According to HSE06+D3, HfAu2 (I4/mmm, tetragonal) has a lattice constant a of 3.495 Å and a unit-cell edge length c of 8.642 Å. In the lab, it shows a = 3.527, c = 8.663 Å (MoSi2 type).
According to HSE06, LiBO2 (P21/c) has a lattice constant a of 5.668 Å, a unit-cell parameter b of 4.352 Å, a unit-cell edge length c of 6.611 Å and an angle between the a and c axes of 110.40 °. Measurements on it find a = 5.853, b = 4.346 Å (monoclinic, infinite BO2 chains, single crystal, P2_1/c setting, single-crystal XRD, on the paper's own axes).
At the PBEsol-1/2 level, monoclinic NiP2 (C2/c) (on the r2SCAN structure) shows a computed band-gap energy of 1.07 eV. Experimentally, NiP2 (C2/c) has an optical gap of 0.73 eV (300 K, direct).
According to r2SCAN, monoclinic Li2ZrO3 (C2/c) has a heat of formation of -2.96 eV per atom. Measurements on it find a formation enthalpy of -1760.2 kJ/mol, or -3.0405 eV/atom (298.15 K).
According to HSE06+D3, orthorhombic GeS2 (Fdd2) has an average volume per atom of 24.5 Å³ per atom. In the lab, it shows a volume of 24.82 Å³/atom (diffraction).
At the r2SCAN level, BaSO4 (barium sulfate) (Pnma, orthorhombic) shows an aggregate shear modulus of 20.2 GPa, a Young's modulus of a randomly oriented polycrystal of 54.3 GPa, a polycrystalline Poisson's ratio ν of 0.346, an elastic tensor component C11 of 97.1 GPa, an elastic tensor component C12 of 51.8 GPa and an elastic tensor component C13 of 35.1 GPa. Measurements on BaSO4 (Pnma) find a shear modulus of 22.8 GPa (barite, 298 K, Voigt-Reuss-Hill average), a Young's modulus of 57.8 GPa (barite, polycrystal, natural massive barite) and a Poisson's ratio of 0.31 (barite, isotropic polycrystalline average).
At the r2SCANh level, orthorhombic iodine shows a high-frequency dielectric constant of 7.21.
According to PBEsol, Cs2NaBiCl6 (cesium sodium bismuth chloride) (Fm-3m, cubic) has a heat of formation of -1.67 eV per atom.
At the PBEsol level, argyrodite-type Ag7AsS6 shows an average volume per atom of 19.8 Å³ per atom. As measured, Ag7AsS6 (P213) has a volume of 20.52 Å³/atom (diffraction).
At the vdW-DF3-opt2 level, AuBe5-type ZrNi5 (F-43m) shows a site-resolved spin magnetic moment of Zr of 0.00 μB and a site-resolved spin magnetic moment of Ni of 0.00 μB.
At the r2SCAN0 level, MgNb2O6 (magnesium niobate) (Pbcn, orthorhombic) (remark: of the electrons alone, at long wavelengths) shows a refractive index of 2.03 and a linear birefringence of 0.158.
According to HSE06, monoclinic tungstic oxide (P21/c, monoclinic) has an average volume per atom of 13.9 Å³ per atom. In experiments on it, the volume is 13.24 Å³/atom (diffraction).
According to RPBE, Cs2HgSe2 (Pbam, orthorhombic) has a heat of formation of -0.84 eV per atom.
At the r2SCAN0 level, Na2Zn3(SeO3)4 (C2/c) shows a heat of formation of -1.32 eV per atom.
According to r2SCAN0, cubic scandium trifluoride has a bulk modulus K of 103 GPa. In the lab, it shows a bulk modulus of 60 GPa (powder, high-pressure diffraction in silicone oil).
According to SCAN, zircon-type ytterbium orthophosphate has a heat of formation of -3.09 eV per atom. In the lab, YbPO4 (I41/amd) shows a formation enthalpy of -1937 kJ/mol (powder, 298 K, oxide-melt drop solution calorimetry).
According to r2SCAN+rVV10, cubic Laves phase lanthanum dialuminide (Fd-3m, cubic) has an average volume per atom of 22.2 Å³ per atom.
At the PBE+U level, HgCr2Se4 (Fd-3m) shows a heat of formation of -0.52 eV per atom.
At the vdW-DF3-opt2 level, galena (lead sulphide) shows an elastic tensor component C33 of 143 GPa, an elastic tensor component C44 of 19.2 GPa and an elastic tensor component C66 of 19.2 GPa. In experiments on it, the C44 is 23 GPa (300 K).
At the B3LYP level, CsErZnTe3 (Cmcm, orthorhombic) shows an average volume per atom of 39.2 Å³ per atom. As measured, it has a volume of 35.01 Å³/atom (153 K, diffraction).
At the BLYP level, monoclinic TlGaSe2 (C2/c) (remark: it relaxed far from the starting structure) shows a heat of formation of -0.62 eV per atom.
At the r2SCAN+D4 level, wolframite-type magnesium molybdate (P2/c, monoclinic) shows a heat of formation of -2.53 eV per atom. In the lab, MgMoO4 (C2/m) shows a formation enthalpy of -329.9 kcal/mol (298 K).
According to r2SCAN+D3, beta-gallium(II) sulfide has a lattice constant a of 3.578 Å and a unit-cell edge length c of 15.553 Å. Experiment gives it a = 3.585 Å (GaS type).
At the G₀W₀@r2SCAN level, Li(H2SeO3)(HSeO3) (lithium trihydrogen selenite) (Pc, monoclinic) (geometry: r2SCAN) shows a computed direct band gap of 7.35 eV. Experiment gives it an optical gap of 4.9 eV (single crystal, 298 K, approximate value, optical absorption edge).
According to vdW-DF3-opt2, Bi4GeTe7 (P-3m1, trigonal) has an average volume per atom of 33.2 Å³ per atom.
According to r2SCAN+D4, zirconium nickel tin half-Heusler has a heat of formation of -0.76 eV per atom.
At the G₀W₀@PBE level, Ga4SnSe7 (Pc, monoclinic) (at the r2SCAN+rVV10 geometry) shows a computed band-gap energy of 2.76 eV. Measurements on Ga4SnSe7 (Pc) find a band gap of 2.55 eV (monoclinic, single crystal).
At the r2SCANh level, inverse spinel cobalt ferrite (Imma, orthorhombic) (remark: in the model cell's axes, which needn't be the real crystal's) shows an elastic tensor component C11 of 323 GPa, an elastic tensor component C12 of 128 GPa, an elastic tensor component C13 of 158 GPa, an elastic tensor component C33 of 277 GPa, an elastic tensor component C44 of 81.4 GPa and an elastic tensor component C66 of 57.6 GPa.
According to AM05, Fe2GeO4 (iron orthogermanate) (Fd-3m, cubic) has a lattice constant a of 8.343 Å. Experiment gives it a = 8.411 Å (spinel).
According to PET-OMATPES (a learned potential that was trained on r2SCAN), at its own relaxed structure and not DFT's, A15 trivanadium silicide (Pm-3n, cubic) has an average volume per atom of 12.8 Å³ per atom. Measurements on it find a volume of 13.30 Å³/atom (diffraction).
According to r2SCAN, PbSiO3 (P2/c) has an E_coh of 5.55 eV per atom.
At the PBE+U level, holmium orthoferrite perovskite (remark: 4f levels left out) shows a computed band-gap energy of 2.12 eV. As measured, it has a band gap of 2.07 eV (orthorhombic GdFeO3-type perovskite, powder, 300 K, UV-Vis-NIR absorption).